Computed values

Calculations on GeSi3 (Fmm2) (-1.5% uniaxial strain along [001], other dimensions held) with PBEsol+SOC yield a calculated band gap of 0.00 eV.
With DFT-PBEsol, we obtain for PbIn (R-3m, #166) a calculated band gap of 0.00 eV. In the lab, PbIn (phase not stated) shows a band gap of 0 eV (a metal, no gap).
With HSE06@PBE, we obtain for monoclinic Ag2CO3 ([100], [010] shear strain component = +3.6%) a calculated band gap of 1.80 eV. In experiments on Ag2CO3 (P21/m), the optical gap is 2.36 eV (from a Tauc plot for an indirect gap, at an unstated temperature, by diffuse reflectance, on a powder).
With DFT-PBEsol, we obtain for CaZn2PSb (P3m1, #156) a calculated band gap of 0.00 eV.
With hybrid DFT (HSE06), we obtain for Y2O2Se (I4/mmm, #139) a calculated band gap of 3.08 eV.
Calculations on SrSnO3 (P4/mbm) with HSE06@PBE yield a calculated band gap of 2.84 eV. Experiment gives SrSnO3 (perovskite, Pnma) an optical gap of 4.06 eV.
Calculations on ordered Sc0.5In0.5N (R-3m, #166) (under 4 GPa pressure) with PBE0 yield a calculated band gap of 3.87 eV.
With DFT-PBE, we obtain for Ga2AlSb3 (I-4m2) (+1.5% shear strain between [110] and [001]) (remark: doubtful: the gap is so narrow that the bands may be crossed or inverted) a calculated band gap of 0.09 eV.